DFT results

Compound & Space group & Case & Method & Remark & Result & experiment \\
\hline
TiCu3Al2 & P63/mmc & - & r2SCAN & - & lattice constant a 4.102 Å; lattice constant c 11.11 Å & - \\
Au$_2$Zn$_2$In & I4/mmm & Pb replacing In, 1 in 5 & r2SCAN & - & density of states within about 0.4 eV of the Fermi level 0.299 states/eV per atom & - \\
TiNbMoAl$_5$ & P4/mmm & - & BEEF-vdW & - & density of states within about 0.4 eV of the Fermi level 0.630 states/eV per atom & - \\
Ca$_2$Pt$_3$CuGa$_4$ & P$\bar{4}$m2 & neutral Ga vacancy (site 1 of 3), 30-atom cell & r2SCAN+D3(BJ) & - & density of states within about 0.4 eV of the Fermi level 0.442 states/eV per atom & - \\
IrRhCuSi & F$\bar{4}$3m & neutral Rh-on-Si antisite defect, 32-atom cell, from the pure elements & HSE06 & doubtful: it includes the strain energy of another functional's geometry & defect formation energy 3.2 eV & - \\
Al$_2$InGaSe$_2$S$_2$ & Cm & - & SCAN+rVV10 & - & energy of formation -0.8 eV/atom & - \\
PdCu$_4$In & F$\bar{4}$3m & - & rev-vdW-DF2 & - & density of states within about 0.4 eV of the Fermi level 0.360 states/eV per atom & - \\
TiMo$_6$ & Fmmm & - & r2SCAN & - & lattice constant a 3.150 Å; lattice constant b 4.483 Å; lattice constant c 31.08 Å; density 9.437 g/cm³; mean distance to the nearest neighbour 2.714 Å; shortest distance between two atoms 2.706 Å & - \\
CaGe$_3$ & I4/mmm & - & HSE06 & - & calculated band gap 0.0 eV & band gap = 0 eV (a metal, no gap) \\
Cd$_2$Ge$_2$PBiAs$_2$ & C2 & - & LDA & doubtful: it includes the strain energy of another functional's geometry & energy of formation 0.0 eV/atom & - \\
YAuBi$_2$ & P4/mmm & neutral Bi vacancy, 32-atom cell & PBEsol & - & density of states within about 0.4 eV of the Fermi level 0.467 states/eV per atom & - \\
MnIr$_2$Ni$_6$(001) surface & P$\bar{1}$ & 5.4 Å film & r2SCAN+rVV10 & not the ground state & net moment 1.0 μB/atom & - \\
VSn$_3$SSe$_7$ & Pm & two-dimensional crystal, 1 layer & LDA & doubtful: it includes the strain energy of another functional's geometry & energy of formation -0.4 eV/atom & - \\
PtPdAgB(11$\bar{2}$0) surface & R3m & 6.1 Å film & r2SCAN+SOC & doubtful: it includes the strain energy of another functional's geometry & surface energy 1.4 J/m2 & - \\
CaYAuGe & F-43m & (110) surface, 5.0 Å film & LDA & doubtful: it includes the strain energy of another functional's geometry & surface energy 1.0 J/m2 & - \\
Sr$_8$Ag(001) surface & I4/mmm & 6.6 Å film & HISS & doubtful: the k-mesh, or the interpolation on it, may be too coarse & work function 2.6 eV & - \\
Hf4MoGe3 & I4/mcm & (101) surface, 9.3 Å film & HSE06 & doubtful: it includes the strain energy of another functional's geometry & surface energy 1.9 J/m2 & - \\
Fr$_2$GeP$_2$ & Ibam & - & HSE06+SOC & - & calculated widest gap near the Fermi level 1.756 eV; calculated gap between filled and empty levels 1.756 eV & - \\
Ni$_6$Zn$_2$C & P4/mmm & neutral O interstitial, 36-atom cell & r2SCAN & doubtful: the average over energy may be far from the value at the Fermi level itself, and can even change the other way & density of states within about 0.4 eV of the Fermi level 0.540 states/eV per atom & - \\
FeSi-type PdGa(001) surface & - & 9.8 Å film & HSE06 & - & calculated band gap 0.0 eV & - \\
Ba2CaPd3O6 & Fmmm & Sb substituting for Pd (site 2 of 2), 1 in 6 & TASK & - & net spin moment of the cell 1 μB; largest spin moment on one atom 0.673 μB & - \\
CrMoPt$_6$ & P$\bar{6}$m2 & - & r2SCAN & - & lattice constant a 5.516 Å; lattice constant c 4.580 Å; mean distance from Mo to its 12 nearest neighbours 2.766 Å & - \\
Mo$_4$NiCuAl$_{10}$ & Pmmm & neutral Mo vacancy (site 2 of 3), 32-atom cell & HSE06 & - & density of states within about 0.4 eV of the Fermi level 0.190 states/eV per atom & - \\
Sc4CNO2 & I4/mmm & Y substituting for Sc (next to 1 C, 1 N and 4 O), 1 in 16 & r2SCAN & - & density of states within about 0.4 eV of the Fermi level 0.196 states/eV per atom & - \\